Simulation summary

HgTe (space group No. 216) was studied in PET-OMat-S (machine-learned potential) (remark: without LO-TO splitting), where its highest phonon wavenumber at q = 0 (without LO–TO splitting) equals 102 cm⁻¹. When HgTe (zinc blende, F-43m) is measured, the highest zone-centre phonon is 116 cm⁻¹ (film, 1.5 K, resonant Raman scattering).

Hg2SeTe (space group No. 156) (on the lattice of Cd2SeTe) was studied in PET-MAD-S 1.6 (machine-learned potential) (remark: without LO-TO splitting), where its highest phonon wavenumber at q = 0 (without LO–TO splitting) equals 167 cm⁻¹.

Ge2Si (space group No. 119) (-1% biaxial strain in the (110) plane) was studied in Tersoff (force field) (remark: without LO-TO splitting), where its highest phonon wavenumber at q = 0 (without LO–TO splitting) equals 450 cm⁻¹.

ErCo4Si (space group No. 187) was studied in MACE-MPA-0 (machine-learned potential) (remark: without LO-TO splitting), where its highest phonon wavenumber at q = 0 (without LO–TO splitting) equals 376 cm⁻¹.

RbMgLaMoO6 (space group No. 216) was studied in PET-OMat-S+D3(BJ) (machine-learned potential) (remark: without LO-TO splitting), where its highest phonon wavenumber at q = 0 (without LO–TO splitting) equals 804 cm⁻¹.

Within LDA, HfTiO4 (space group No. 119) (at 20 GPa) (remark: without LO-TO splitting) is found to have a highest phonon wavenumber at q = 0 (without LO–TO splitting) of 788 cm⁻¹.

InAlN2 (space group P3m1) (+1.5% biaxial strain in the (0001) plane) was studied in PBE (remark: without LO-TO splitting), where its highest phonon wavenumber at q = 0 (without LO–TO splitting) equals 676 cm⁻¹.

Cr2CO (space group No. 166) was studied in PET-OMat-S (machine-learned potential) (remark: not the ground state; without LO-TO splitting), where its highest phonon wavenumber at q = 0 (without LO–TO splitting) equals 539 cm⁻¹.

Within PBEsol, rock-salt TiC (+2% uniaxial strain along [001]) (remark: without LO-TO splitting) is found to have a highest phonon wavenumber at q = 0 (without LO–TO splitting) of 547 cm⁻¹.

TiSi (space group No. 65) was studied in PET-OMat-S (machine-learned potential) (remark: without LO-TO splitting), where its highest phonon wavenumber at q = 0 (without LO–TO splitting) equals 368 cm⁻¹.

Within LDA, ScInO3 (space group No. 161) (-4.5% biaxial strain in the (0001) plane) (remark: without LO-TO splitting) is found to have a highest phonon wavenumber at q = 0 (without LO–TO splitting) of 703 cm⁻¹.

Within PBEsol, YScN2 (space group P4/mmm) (remark: without LO-TO splitting) is found to have a highest phonon wavenumber at q = 0 (without LO–TO splitting) of 526 cm⁻¹.